Calculated properties

formula	space group	system	method	computed band gap [eV]	measured
KScHfTiO6	No. 216	-	QSGW	3.5	-
B4BiAsSb2	No. 38	ε_biax = +1.6% in the (001) plane	HLE17	0.5	-
rock-salt InAs	-	-	r²SCAN+rVV10	0.0	InAs (phase not stated): band gap = 0.36 eV (typical value)
Li2O	P42/mnm	-	QSGW	7.6	Li2O (Fm-3m): band gap = 8.0 eV
Cd4Sn4S2Te5Se	No. 10	in the Pb4Sn4S2Te5Se lattice	r2SCAN	0.0	-
MgHgSe2	No. 122	-	TM	1.0	-
NbCo2	No. 194	uniaxial [0001] strain of -1.5%	HISS	0.0	unstrained NbCo2 (MgCu2 type, Fd-3m): band gap = 0 eV (a metal, no gap)
In2Al3N5	No. 12	ε_biax = -1% in the (001) plane	GW (G0W0@r²SCAN)	3.2	-
Pb3SeSI2	No. 8	-	r2SCAN	1.7	-
CdTiSi2O7	C2	on the lattice of CdZrSi2O7	GW (G0W0@HSE06)	5.2	-
WNb2	No. 2	in the WMo2 lattice	r2SCAN	0.0	-
BaCaZn2Sn2	Imm2	-	optPBE-vdW	0.0	-
Ti2Au2AlTl	No. 115	-	HSEsol+SOC	0.7	-
Pd9NiAg2	No. 123	ε_biax = -1% in the (001) plane	r2SCAN	0.0	-
Ta2NbWSe8	No. 25	ε_biax = +4.5% in the (010) plane	TM	0.0	-
AgPdSn	No. 216	-	rSCAN	0.0	-
Y4PtAl3	Pmm2	-3% biaxial strain in the (010) plane	PBEsol	0.0	-
C6H2F4O2	No. 14	pressure: 1 GPa	HSE06+D3	4.3	-
Sr2Cu3O5	No. 65	ε_biax = -2% in the (010) plane	HSE06	0.0	-
MnP-type NiSi	No. 62	[001]–[100] shear strain: +1.8%	HSE06	0.0	unstrained NiSi (Pnma): band gap = 0 eV (metallic, no gap)
Sr2AuAl	No. 160	-	LDA	0.0	-
SrHg4Ge3	P4/mmm	-	HSE06	0.0	-
Pt4Cu3Al	No. 139	-	HSE12s	0.0	-
kesterite-type Cu2HgSnSe4	-	-	SCAN0	0.9	Cu2HgSnSe4 (stannite, I-42m): band gap = 0.17 eV (300 K, direct)